DFT results

Calculations on a vanadium dopant on a tantalum site (site 1 of 3) in Zr₂Ta₅C₇ [P1̄] (1 in 10) with DFT-PBEsol yield a substitution energy of 0.9 eV.
Calculations on an indium dopant on a germanium site in Cd₃GeS₄ [R3m] (1 in 4) with DFT-PBEsol yield a density of states within about 0.4 eV of the Fermi level of 0.089 states/eV per atom.
With DFT-PBE, we obtain for Mg₃HgGe₂Se₈ [C2] (remark: doubtful) a hole mass (harmonic mean over directions) of 0.947 m_e.
Calculations on ordered Sn₀.₅Ge₀.₅(001) [Pmma] (12.5 Å film, hydrogen-capped) with PBE+D3(BJ) yield a work function of 4.7 eV.
With DFT-PBEsol, we obtain for α-Ta2C [P-3m1] a lattice constant a of 3.097 Å, a lattice constant c of 4.924 Å, a density of 15.19 g/cm³, a mean distance to the nearest neighbour of 2.180 Å and a shortest distance between two atoms of 2.180 Å. Measurements on it find a = 3.103, c = 4.938 Å (experimental value quoted from Bowman) and a density of 15.1 g/cm³ (298 K).
Calculations on CdMg₃SeTe₂S [Pmm2] with DFT-PBEsol yield a mean electronic relative permittivity of 5.765 and a long-wavelength refractive index (mean over directions) of 2.401.
Calculations on a nickel dopant on a ruthenium site in RuPtCoAl₃ [P4mm] (1 in 4) with DFT-PBEsol (remark: doubtful) yield a net spin moment of the cell of 1.424 μB.
With PET-OMat-S (machine-learned potential), we obtain for a copper dopant on a nickel site in CoNiB₂ [C2/m] (1 in 6) a substitution energy of 1.2 eV.